{"compound": "InGa5P3As3", "space_group": "P31m", "method": "DFT-r2SCAN", "conduction-band effective mass [m_0]": 0.13}
{"compound": "MgSb2 (010) surface", "space_group": "P2_1/m", "system": "8.1-Å-thick slab", "method": "DFT-PBEsol", "⟨d_NN⟩ [Å]": 2.844, "extent of the slab's atomic coordinates along the surface normal [Å]": 6.441, "minimum distance between any two atoms [Å]": 2.832}
{"compound": "Al2O3 (alumina)", "space_group": "R3m", "system": "(11-20) face, 4.5-Å-thick slab", "method": "AM05", "calculated electronic band gap [eV]": 2.87, "lab value": "bulk Al2O3 (hR10, R-3c): band gap 8.7 eV (ceramic, >99% purity)"}
{"compound": "ordered Hf0.5Zr0.5O2", "space_group": "P2_1", "method": "HSE06@PBE", "calculated min. direct gap [eV]": 6.233}
{"compound": "ScGe2SbTe5", "space_group": "P3m1", "method": "DFT-PBEsol", "calculated widest band gap in the vicinity of the Fermi level [eV]": 0.414, "calculated highest occupied to lowest unoccupied eigenvalue gap [eV]": 0.414}
{"compound": "ordered Sc0.75Al0.25N", "space_group": "C2/m", "method": "CHGNet 0.3.0 (machine-learned potential)", "volume [A^3/atom]": 10.7}
{"compound": "BaCl2", "system": "(110) film, about 10 Å thick, with Sr for the outermost Ba", "method": "HSE06@PBE", "calculated min. direct gap [eV]": 5.815}
{"compound": "GeSc2Se2Te2 (010) surface", "space_group": "Imm2", "system": "8.6-Å-thick slab", "method": "DFT-PBEsol", "⟨d_NN⟩ [Å]": 2.658, "extent of the slab's atomic coordinates along the surface normal [Å]": 6.252, "minimum distance between any two atoms [Å]": 2.580}
{"compound": "Cd12S10TeSe", "space_group": "P1", "method": "DFT-r2SCAN", "conduction-band effective mass [m_0]": 0.14}
{"compound": "ordered InAs0.5Sb0.5", "space_group": "P3m1", "method": "DFT-PBE", "volume [A^3/atom]": 32.9}
{"compound": "ordered Hg0.25Zn0.75S0.75Se0.25", "space_group": "P3m1", "method": "DFT-HSE06", "calculated widest band gap in the vicinity of the Fermi level [eV]": 1.043, "calculated highest occupied to lowest unoccupied eigenvalue gap [eV]": 1.043}
{"compound": "MgSiN2", "space_group": "P3m1", "method": "HSE06+D3(BJ)-ATM", "calculated electronic band gap [eV]": 2.89, "lab value": "MgSiN2 (wurtzite-type superstructure, orthorhombic, Pna21): band gap 5.6 eV (powder, X-ray absorption and emission spectroscopy)"}
{"compound": "ordered Mg0.25Zn0.75S", "space_group": "P-43m", "method": "DFT (LDA)", "ΔE_mix vs. F-43m ZnS and F-43m MgS [meV/atom]": 17.76}
{"compound": "VC (vanadium carbide)", "system": "(001) surface slab, around 8 angstroms thick, outermost vanadium swapped out for tungsten", "method": "DFT-PBEsol", "electron work function [eV]": 4.49}
{"compound": "ordered MoS0.5Se1.5", "space_group": "P3m1", "system": "neutral F_i center, 24-atom supercell, referenced to the pure elements", "method": "DFT-PBEsol", "remark": "doubtful: it includes the strain energy of another functional's geometry", "formation energy [eV]": -0.27}
{"compound": "MgZnO2", "space_group": "P-4m2", "system": "neutral Zn-on-Mg antisite, 32-atom cell, from the pure elements", "method": "DFT-PBE", "remark": "doubtful: it includes the strain energy of another functional's geometry", "formation energy [eV]": 2.19}
{"compound": "HfO2 (hafnium oxide)", "space_group": "P4_2/nmc", "system": "(100) face, 7.1-Å-thick slab", "method": "revPBE", "calculated electronic band gap [eV]": 3.94, "lab value": "bulk HfO2 (phase not stated): band gap 5.8 eV (approximate)"}
{"compound": "Zr3Mo3Si2", "space_group": "R32", "system": "Zn_Si center, 12.5% Zn doping, in-plane biaxial strain of -2%, (0001) orientation (pseudocubic {111})", "method": "DFT-PBE", "electronic density of states near the Fermi level (within about 0.4 eV) [states/eV per atom]": 0.970}
{"compound": "zinc-blende tin carbide", "method": "HSEsol", "calculated electronic band gap [eV]": 1.45}
{"compound": "SnGe6Pb", "space_group": "P3m1", "system": "In_Ge center (site 4 of 6), 1-in-24 replacement", "method": "DFT (LDA)", "electronic density of states near the Fermi level (within about 0.4 eV) [states/eV per atom]": 0.135}
{"compound": "Al4PAs3", "space_group": "Cm", "system": "(010) surface, 4.0 Å film", "method": "DFT-PBE", "electron affinity [eV]": 3.72}
{"compound": "Hf2Sn2S7Te", "space_group": "Cm", "method": "DFT-PBEsol", "calculated highest occupied to lowest unoccupied eigenvalue gap [eV]": 0.000}
{"compound": "ordered In0.8Ga0.2Sb0.6As0.4", "space_group": "Cm", "method": "DFT-r2SCAN", "average distance d_avg from As to the 4 nearest atoms [Å]": 2.641, "average distance d_avg from Sb to the 4 nearest atoms [Å]": 2.789}
{"compound": "In2Ga2SSe3", "space_group": "P3m1", "system": "Ge substituting for Ga (site 2 of 2), 1 in 8", "method": "r2SCAN+rVV10", "substitution energy E_sub [eV]": 1.72}